chalcopyrite InCuS2 [I-42d, #122] (+3% biaxial strain in the (001) plane) was studied in hybrid DFT (HSE06) (remark: without LO-TO splitting), where its ω_max(Γ) equals 317 cm⁻¹. When unstrained InCuS2 (I-42d) is measured, the highest zone-centre phonon is 328 cm⁻¹ (infrared spectroscopy).
BeS [P42/mnm, #136] (+1.5% biaxial strain in the (001) plane) was studied in DFT (LDA), where its calculated lowest direct bandgap equals 3.826 eV.
Within DFT (r2SCAN), TiTaGe2 [P2/m, #10] is found to have a mean atomic volume of 16.3 Å³ per atom.
ordered CaSn0.5Ge0.5Se2 [P2/m, #10] (-0.75% biaxial strain in the (001) plane) was studied in hybrid DFT (HSE06) (remark: without LO-TO splitting), where its ω_max(Γ) equals 222 cm⁻¹.
Ga2S2Se [Imm2, #44] was studied in DFT (r2SCAN), where its incompressibility equals 37 GPa.
BiCdO2I [I4mm, #107] was studied in DFT (LDA), where its calculated lowest direct bandgap equals 1.672 eV. Experimentally, BiCdO2I (alloy, I4/mmm) has a band gap of 2.52 eV (nanostructure, optical absorption edge).
Within GFN1-xTB (tight binding), InAlPAs [Pmm2] (+0.75% uniaxial strain along [001]) (remark: without LO-TO splitting) is found to have an ω_max(Γ) of 395 cm⁻¹.
Within r2SCAN+rVV10, BaNiBr6 [R-3m] is found to have a mean density of states in a window of roughly ±0.2 eV centred on EF of 0.311 states/eV per atom.